Computed values

Compound  Space group  System  experimental value  Theory  Calculated direct gap E_g,dir [eV]
HfNiSi  F-43m  -1.5% biaxial strain in the (001) plane  -  PBE0  2.151
AlIn₂N₃  Cmc2₁  under an applied pressure of 20 GPa  -  HSE06@PBE  1.935
luzonite-type As₄GaIn₃  P4̄3m  -  As4GaIn3 (alloy, F-43m): band gap = 0.57 eV (13 K, photoluminescence)  HSE06  0.626
zincblende GeSi  -  -  -  GW (G0W0 from PBE)  2.840
O₈ScTa₂Y  P2  +1.5% (010) biaxial strain  -  LDA  4.004
C₈HfSi₇  Pm  -  -  HSE06@PBE  2.794
KLaO₆Zr₂  Fm3̄m  -  -  PBE  2.494
AlGa₂InO₈Zn₂  Pm  -  -  PBEsol  1.463
GaBNP  R3m  on the lattice of AlBNP  -  HSE06@PBE  1.793
NaNbO₃  R3m  -  NaNbO3 (Pbcm): smallest direct gap = 4.45 eV (295 K, spectroscopic ellipsometry)  GW (G0W0 from PBE)  4.926
NbO₅Ta  Pm  -  -  GW (G0W0 from PBE)  3.672
As₂S₃  -  freestanding sheet, -2% in-plane uniaxial strain perpendicular to the shortest lattice vector  -  HSE06@PBE  3.127
Ca₂NbO₆Sc  P4/mmm  -  -  rSCAN  1.665
AsGa₂InP₂  P3m1  -  -  PBEsol  0.557
HfO₃Sr  P4mm  under an applied pressure of 10 GPa  HfO3Sr (Pnma): band gap = 6.1 eV (film, spectroscopic ellipsometry)  GW (G0W0 from PBE)  5.933
BeZnO2  P3m1  +1.5% biaxial strain in the (0001) plane  -  GW (G0W0 from PBE)  4.107